1. PtSnSSeTe2 (space group P3m1), 1 + 1 superlattice: DFT-PBEsol density of electronic states g(E) within roughly 0.4 eV on either side of the Fermi level 0.400 states/eV per atom
2. AlYSi (space group Cmcm): DFT (LDA) volume 18.6 Å^3/atom [expt.: volume 19.57 Å³/atom (diffraction)]
3. GaS, sheet: PBE+D3(BJ) enthalpy of formation -0.67 eV atom⁻¹
4. Mo2TaTi (space group C2/m): MACE-MPA-0 (machine-learned potential) bulk modulus B0 214 GPa
5. Ga2InAlSb4 (space group P222), 1 + 1 superlattice: rSCAN (remark: doubtful: it includes the strain energy of another functional's geometry) enthalpy of formation 0.05 eV atom⁻¹
6. La2Te2BrCl (space group Pmc21), 1 + 1 superlattice: DFT-PBE volume 29.7 Å^3/atom
7. Sn6SiGe (space group P-4m2), 3 + 3 superlattice: GFN1-xTB (tight binding) volume 30.8 Å^3/atom
8. HfSiO4 (space group F-43m): DFT-PBE calculated Eg 4.78 eV [expt.: HfSiO4 (amorphous): band gap 6.0 eV]